Calculated properties

compound, space group, system, method, remark, result, experiment
orthorhombic potassium lanthanum zirconium oxide (KLaZr2O6), #25, -, SevenNet-0 (machine-learned potential), -, wavenumber of the lowest-lying optical phonon at the Brillouin zone centre (negative if imaginary) 40.71 1/cm, -
nitratine (NaNO3), -, at 8 GPa, DFT-PBEsol, without LO-TO splitting, highest optical phonon frequency at Γ 1468 1/cm, "NaNO3 (R-3c): highest zone-centre phonon = 1384 cm⁻¹ (powder, film, micro-Raman)"
SrRuO2S, P4/mmm, -, DFT-PBEsol, -, formation enthalpy -1.5 eV atom⁻¹, -
rhombohedral LiAsF6, #148, -, DFT-r2SCAN, -, computed bandgap energy 6.5 eV, -